Calculations on C7Sn (P-43m, cubic) with MACE-MPA-0 (machine-learned potential) yield a shear modulus (Hill average) of 122.2 GPa, a Young's modulus (Hill average) of 308.2 GPa, an elastic constant C11 of 317.0 GPa, an elastic constant C12 of 163.8 GPa, an elastic constant C44 of 167.2 GPa and a Poisson's ratio (Hill average) of 0.261.

With PBE, we obtain for C6GeSi5 (P3m1, trigonal) a shear modulus (Hill average) of 177.9 GPa, a Young's modulus (Hill average) of 414.3 GPa, an elastic constant C11 of 465.8 GPa, an elastic constant C12 of 101.9 GPa and an elastic constant C13 of 52.01 GPa.

With PET-OMat-S (machine-learned potential), we obtain for Ge6Hf4Pt7 (Im-3m, cubic) a shear modulus (Hill average) of 14.74 GPa, a Young's modulus (Hill average) of 42.89 GPa, an elastic constant C11 of 177.6 GPa, an elastic constant C12 of 150.4 GPa, an elastic constant C44 of 15.56 GPa and a Poisson's ratio (Hill average) of 0.455.

With PET-OMat-S (machine-learned potential), we obtain for MnAg3 (Cmmm) (remark: not the ground state) a shear modulus (Hill average) of 31.16 GPa, a Young's modulus (Hill average) of 83.46 GPa, a Poisson's ratio (Hill average) of 0.339, a longitudinal speed of sound in a polycrystal of 3.754 km/s, a transverse speed of sound in a polycrystal of 1.851 km/s and an elastic Debye temperature of 239.3 K.

With SevenNet-l3i5 (machine-learned potential), we obtain for AlEuP2Zn (P2/m, monoclinic) (remark: doubtful: it relaxed to a cell whose proportions differ from the given one's by over 8%) a shear modulus (Hill average) of 23.98 GPa, a Young's modulus (Hill average) of 63.39 GPa, a highest zone-centre vibration of the computed cell of 295.2 cm⁻¹ and an energy relative to the P21/m order of -2.353 meV/atom.

Calculations on AsIn8N7 (R3, rhombohedral) with PET-OMat-S (machine-learned potential) yield a shear modulus (Hill average) of 45.94 GPa, a Young's modulus (Hill average) of 119.2 GPa, an elastic constant C11 of 149.6 GPa, an elastic constant C12 of 62.12 GPa, an elastic constant C13 of 73.22 GPa and an elastic constant C33 of 172.3 GPa.

Calculations on ordered Cd0.5Zn0.5Ga2O4 (F-43m, cubic) with GFN1-xTB (tight binding) yield a shear modulus (Hill average) of 30.26 GPa, a Young's modulus (Hill average) of 81.33 GPa, an elastic constant C11 of 111.4 GPa, an elastic constant C12 of 74.41 GPa, an elastic constant C44 of 42.07 GPa and a Poisson's ratio (Hill average) of 0.344.

Calculations on AsGa6P4Sb (Cm, monoclinic) with PET-OMAD-S+D3(BJ) (machine-learned potential) yield a shear modulus (Hill average) of 42.44 GPa, a Young's modulus (Hill average) of 107.2 GPa, a Poisson's ratio (Hill average) of 0.263, a Vickers hardness (empirical estimate) of 6.409 GPa, a longitudinal speed of sound in a polycrystal of 5.210 km/s and a transverse speed of sound in a polycrystal of 2.957 km/s.

Calculations on Fe2Pt3Ni3 (P-4m2) with PET-OMat-S (machine-learned potential) yield a shear modulus (Hill average) of 88.45 GPa, a Young's modulus (Hill average) of 196.8 GPa, an elastic constant C11 of 160.5 GPa, an elastic constant C12 of 54.80 GPa, an elastic constant C13 of 41.04 GPa and an elastic constant C33 of 167.5 GPa.

With SevenNet-l3i5 (machine-learned potential), we obtain for AlIn2GaO6 (R3) a shear modulus (Hill average) of 77.76 GPa, a Young's modulus (Hill average) of 201.1 GPa, an elastic constant C11 of 317.3 GPa, an elastic constant C12 of 143.7 GPa, an elastic constant C13 of 86.19 GPa and an elastic constant C33 of 228.5 GPa.

Calculations on FeSi-type RuSi (P2_13, cubic) with PET-OMat-S (machine-learned potential) yield a shear modulus (Hill average) of 86.80 GPa, a Young's modulus (Hill average) of 226.2 GPa, an elastic constant C11 of 260.1 GPa, an elastic constant C12 of 157.4 GPa, an elastic constant C44 of 123.3 GPa and a Poisson's ratio (Hill average) of 0.303.

With PET-OMAD-S (machine-learned potential), we obtain for In2GaTe3 (P-3m1) a shear modulus (Hill average) of 18.69 GPa, a Young's modulus (Hill average) of 49.49 GPa, an elastic constant C11 of 70.35 GPa, an elastic constant C12 of 32.58 GPa, an elastic constant C13 of 36.61 GPa and an elastic constant C33 of 68.83 GPa.

With r2SCAN, we obtain for IrSi (P213) a shear modulus (Hill average) of 94.21 GPa, a Young's modulus (Hill average) of 253.1 GPa, an elastic constant C11 of 389.0 GPa, an elastic constant C12 of 209.6 GPa and an elastic constant C44 of 97.33 GPa.

With PET-OMat-S (machine-learned potential), we obtain for Be3Cd3S5Te (P3m1, trigonal) a shear modulus (Hill average) of 17.87 GPa, a Young's modulus (Hill average) of 48.56 GPa, an elastic constant C11 of 71.31 GPa, an elastic constant C12 of 40.77 GPa, an elastic constant C13 of 43.40 GPa and an elastic constant C33 of 140.7 GPa.

With MACE-MPA-0 (machine-learned potential), we obtain for CrMoO8Sr2 (I-4m2, tetragonal) a shear modulus (Hill average) of 18.31 GPa, a Young's modulus (Hill average) of 49.40 GPa, an elastic constant C11 of 98.08 GPa, an elastic constant C12 of 17.16 GPa, an elastic constant C13 of 34.46 GPa and an elastic constant C33 of 133.0 GPa.

Calculations on rock-salt CdO with MACE-MPA-0 (machine-learned potential) yield a shear modulus (Hill average) of 42.15 GPa, a Young's modulus (Hill average) of 113.5 GPa, an elastic constant C11 of 179.1 GPa, an elastic constant C12 of 94.87 GPa, an elastic constant C44 of 42.17 GPa and a Poisson's ratio (Hill average) of 0.346.

Calculations on FeV (Pm-3m, cubic) (on the lattice of VRu) with PET-OMat-S (machine-learned potential) yield a shear modulus (Hill average) of 45.41 GPa, a Young's modulus (Hill average) of 122.8 GPa, an elastic constant C11 of 180.3 GPa, an elastic constant C12 of 117.2 GPa and an elastic constant C44 of 57.96 GPa. Experimentally, unstrained FeV (Pm-3m) has a shear modulus of 65.6 GPa (ultrasonic pulse-echo).

With MACE-MPA-0 (machine-learned potential), we obtain for C2FeMnO6 (R-3, rhombohedral) a shear modulus (Hill average) of 35.60 GPa, a Young's modulus (Hill average) of 95.53 GPa, an elastic constant C11 of 179.0 GPa, an elastic constant C12 of 92.99 GPa, an elastic constant C13 of 62.71 GPa and an elastic constant C33 of 131.4 GPa.

Calculations on C2N4Ti3V3 (C2/m, monoclinic) with GFN1-xTB (tight binding) yield a shear modulus (Hill average) of 107.6 GPa, a Young's modulus (Hill average) of 279.1 GPa, a Poisson's ratio (Hill average) of 0.297, a longitudinal speed of sound in a polycrystal of 7.843 km/s, a transverse speed of sound in a polycrystal of 4.214 km/s and an elastic Debye temperature of 683.8 K.

Calculations on Al3AsPSb (P3m1, trigonal) with PBEsol yield a shear modulus (Hill average) of 36.33 GPa, a Young's modulus (Hill average) of 92.45 GPa, an elastic constant C11 of 121.9 GPa, an elastic constant C12 of 42.31 GPa and an elastic constant C13 of 36.57 GPa.

With PET-OMAD-S (machine-learned potential), we obtain for BC2Hf3 (I4/mmm, tetragonal) a shear modulus (Hill average) of 134.8 GPa, a Young's modulus (Hill average) of 335.8 GPa, an elastic constant C11 of 387.3 GPa, an elastic constant C12 of 178.7 GPa, an elastic constant C13 of 90.77 GPa and an elastic constant C33 of 485.8 GPa.

With PET-OMat-S (machine-learned potential), we obtain for HfMoN2 (P-6m2, hexagonal) a shear modulus (Hill average) of 124.9 GPa, a Young's modulus (Hill average) of 327.2 GPa, an elastic constant C11 of 439.5 GPa, an elastic constant C12 of 185.3 GPa, an elastic constant C13 of 208.2 GPa and an elastic constant C33 of 505.2 GPa.

With GFN1-xTB (tight binding), we obtain for zinc-blende AlP (F-43m, cubic) a shear modulus (Hill average) of 37.81 GPa, a Young's modulus (Hill average) of 95.89 GPa, an elastic constant C11 of 102.2 GPa, an elastic constant C12 of 52.24 GPa, an elastic constant C44 of 49.95 GPa and a Poisson's ratio (Hill average) of 0.268.

Calculations on B3InSb4 (P-43m, cubic) with PET-MAD-S 1.6 (machine-learned potential) yield a shear modulus (Hill average) of 44.82 GPa, a Young's modulus (Hill average) of 113.0 GPa, an elastic constant C11 of 125.3 GPa, an elastic constant C12 of 55.16 GPa, an elastic constant C44 of 52.80 GPa and a Poisson's ratio (Hill average) of 0.260.